First-principles data

Li$_{2}$CdSnS$_{4}$ (space group Pmn2$_{1}$), +1.5% biaxial strain parallel to (010); PBEsol; calculated band gap: 1.84 eV; vs observed: unstrained Li2CdSnS4 (Pmn21): band gap = 3.26 eV (powder, diffuse reflectance)